When strontium rhodium oxide (Sr2RhO4) (space group I4/mmm) is calculated with GGA-PBEsol, the lattice constant a is 3.871 Å, the lattice constant c is 12.56 Å, the density is 6.038 g/cm³, the mean distance to the nearest neighbour is 2.101 Å, the shortest distance from Sr to its first shell of neighbours is 2.415 Å and the longest distance from Sr to its first shell of neighbours is 2.745 Å. As measured, it has a = 3.85, c = 12.9 Å (K2NiF4 type, sample not phase-pure, X-ray diffraction).
We ran HSE on ordered Rb0.5K0.5H2N (space group Pm) and found that its calculated band gap is 3.67 eV.
When ordered Ge0.125Si0.875 (space group Cmm2) (at 4.5 GPa) is calculated with HSE, the calculated band gap is 0.75 eV.
When GaSn (space group P63/mmc) is calculated with GGA-PBE, the lowest optical phonon at the zone centre (negative if imaginary) is 83.12 cm⁻¹.
We ran GGA-PBE on NaLiI6O16 (space group P-4) (-1.6% biaxial strain in the (100) plane) (remark: doubtful: the cells may differ in a second way, such as a distortion that only some of them made, so their differences needn't come from the stated change) and found that its density is 4.444 g/cm³, its mean distance to the nearest neighbour is 1.889 Å, its shortest distance from Li to its first shell of neighbours is 2.180 Å, its longest distance from Li to its first shell of neighbours is 2.215 Å and its strain normal to the (100) plane is 2.398 %.
We ran PBEsol+SOC on calcium boride (CaB6) (space group Pm-3m) and found that its volume is 10.0 Å³/atom. Experiment gives it a volume of 10.21 Å³/atom (diffraction).
We ran GGA-PBEsol on intermetallic FeCo2Pt (space group Pmm2) and found that its calculated band gap is 0.00 eV.
When ordered Al0.5Ga0.5N (space group P-6m2) is calculated with PBE+D3(BJ) (remark: doubtful), the lattice constant c is 6.987 Å.
We ran PET-OMat-S (machine-learned potential) on Pb4BeS4Se (space group Cm) and found that its lowest optical phonon at the zone centre (negative if imaginary) is 28.81 cm⁻¹.
We ran GGA-PBEsol on manganese cadmium selenide (Mn5CdSe) (space group P4/mmm) (+1.6% isotropic strain within the (001) plane) and found that its strain normal to the (001) plane is -1.670 %.
We ran r²SCAN on tetragonal perovskite BaTiO3 (-1.2% isotropic strain within the (110) plane) and found that its calculated band gap is 2.23 eV. In the lab, unstrained BaTiO3 (tetragonal, P4mm) shows a band gap of 3.2 eV (approximate).
When lithium cadmium niobium oxide (Li2CdNb2O7) (space group I4/mmm) (with the lattice vectors of Li2SrNb2O7) is calculated with GGA-PBE, the mean electron effective mass is 0.45 m_e.